Calculated properties

HSE gives Pd5Au2Zn2 (space group C2/m) a N(E) within ~0.2 eV of E_F of 0.269 states/eV per atom.
HSE gives InAlPAs (space group P2221) a cell volume per atom of 24.1 A^3/atom.
MACE-MPA-0 (machine-learned potential) gives ordered Sr0.5Ca2.5IrO6 (space group P1) a cell volume per atom of 14.6 A^3/atom.
GGA-PBEsol gives Ca2Mg5Y (space group I4/mmm) an elastic constant C33 of 40.73 GPa, an elastic constant C44 of 30.85 GPa, an isotropic Poisson ratio (VRH) of 0.272, a longitudinal sound velocity v_l (polycrystalline) of 5.006 km/s, a polycrystalline transverse sound velocity of 2.800 km/s and a Debye characteristic temperature from elastic data of 309.2 K.
HSE12s predicts that a (100)-oriented surface of FePd2Ni5 (space group I4/mmm) (thickness t = 9.1 Å) has a calculated E_g of 0.00 eV.
HSE06+D3(BJ) gives B substituting for Ge in orthorhombic CuGeO3 (space group Pmma) (1 in 8) (remark: not the ground state) a calculated largest energy gap near the Fermi level of 2.631 eV, a calculated energy gap between occupied and unoccupied states of 0.000 eV, a total spin magnetic moment of the cell of 7 μ_B and a largest local spin magnetic moment μ_spin of 0.750 μ_B. Experiment gives undoped CuGeO3 (Pmma) an optical gap of 3.5 eV (roughly, at an unstated temperature, from the absorption edge).
GGA-PBEsol gives Hg-site Li in HgZn2SSe2 (space group P3m1) (1 out of 4) a substitution energy of -1.45 eV.
HSE predicts that a (101) film of La3Ta2N6 (~12 Å thick, outermost Ta replaced by V) has a vacuum work function of 2.74 eV.
HSEsol gives a (100)-oriented surface of Sr3AsSb (space group Pmmn) (thickness t = 9.5 Å) an electron affinity (EA) of 2.52 eV.
DFT-LDA predicts that PbSn5Se6 (space group C2/m) has a calculated E_g of 0.00 eV.
optB88-vdW predicts that neutral antisite Pd on the Pt sublattice in Sc2PtPd (space group Fm-3m) (32-atom host supercell) has a N(E) within ~0.4 eV of E_F of 0.698 states/eV per atom.
HISS predicts that O-site P in ReOCl4 (space group I4) (1 out of 5) has a calculated largest energy gap near the Fermi level of 2.327 eV, a calculated energy gap between occupied and unoccupied states of 2.327 eV, a total spin magnetic moment of the cell of 4 μ_B and a largest local spin magnetic moment μ_spin of 0.432 μ_B.
HSE predicts that Mn-site Fe in orthorhombic perovskite KMnF3 (space group Pnma) (1 out of 8) (remark: not the ground state) has a calculated largest energy gap near the Fermi level of 3.490 eV, a calculated energy gap between occupied and unoccupied states of 3.490 eV, a total spin magnetic moment of the cell of 39 μ_B and a largest local spin magnetic moment μ_spin of 4.466 μ_B.
r2SCAN+rVV10 gives Sn-site W (site 1 of 2) in SnS2 (space group R-3m) (1 out of 12) (remark: doubtful) a substitution energy of 0.49 eV.
r2SCAN+SOC predicts that Zr-site Na (17-fold site) in Zr5CSb3 (space group P63/mcm) (1 out of 20) has a substitution energy of 1.69 eV.
GGA-PBEsol predicts that neutral antisite N on the Zn sublattice (4-fold site) in ordered ZnGe0.5Si0.5N2 (space group Pm) (32-atom host supercell) has a total spin magnetic moment of the cell of 1 μ_B and a largest local spin magnetic moment μ_spin of 0.344 μ_B.